DFT-PBEsol gives Si₂GeC [P-4m2] a cell volume per atom of 15.2 Å^3/atom. DFT-r2SCAN gives GaAl₄PAs₄ [R3m] a cell volume per atom of 22.4 Å^3/atom. DFT-PBEsol predicts that Fe₂CoNi [Pmmm] has a cell volume per atom of 10.8 Å^3/atom. DFT-PBEsol predicts that Zr₂TaC₂N [I4/mmm] has a cell volume per atom of 11.9 Å^3/atom. SevenNet-l3i5+D3(BJ) (machine-learned potential) predicts that YTaBr₄Cl₄ [P2] has a cell volume per atom of 30.8 Å^3/atom. DFT (LDA) gives ScInN2 [P3m1] a cell volume per atom of 14.5 Å^3/atom. DFT-PBEsol predicts that elemental ruthenium (Ru) has a cell volume per atom of 13.3 Å^3/atom. When it is measured, the volume is 13.57 Å³/atom (diffraction). r2SCAN+D3(BJ)-ATM predicts that Ga4Te2SeS [Cm] has a cell volume per atom of 27.0 Å^3/atom.